Simulation summary

compound & symmetry & case & experiment & functional & result \\
\hline
hexagonal perovskite CsMgCl3(11-20) slab & - & film 11.2 angstroms in thickness & bulk CsMgCl3 (P63/mmc): band gap = 8.5 eV & HSE06@PBE & calculated band gap 5.85 eV \\
monoclinic HfZrBr8 & P2, #3 & neutral missing Br atom (v_Br) (site 4 of 4), 30-site supercell, all Δμ = 0 relative to the elemental phases & - & PBE+D3(BJ) & formation energy 3.58 eV \\